Computed values

Within GGA-PBEsol, cubic Sc2O3 (Ia-3) is found to have a ΔEf of -3.64 eV/atom. As measured, it has a formation enthalpy of -3.9565 eV/atom (298 K).
diopside (calcium magnesium metasilicate) was studied in optB86b-vdW, where its isotropic shear modulus equals 70.1 GPa, its Young's modulus of a randomly oriented polycrystal equals 174 GPa, its isotropic Poisson's ratio equals 0.241, its elastic stiffness c11 equals 210 GPa, its elastic stiffness c12 equals 74.6 GPa and its elastic stiffness c13 equals 58.6 GPa. Experiment gives CaMgSi2O6 (C2/c) a shear modulus of 72.7 GPa (Brillouin scattering), a Young's modulus of 160.3 GPa (diopside) and a Poisson's ratio of 0.26 (diopside).
Within r2SCAN meta-GGA, tetradymite-type Sb2Te2Se is found to have a cell volume per atom of 32.3 A^3/atom. In the lab, it shows a volume of 30.32 Å³/atom (302 K, diffraction).
Within r2SCAN+rVV10, beryllium hexaaluminate (P21/c) is found to have a lattice parameter a of 8.908 Å, a lattice constant b of 13.795 Å, a unit-cell parameter c of 9.536 Å and an angle between the a and c axes of 90.03 deg.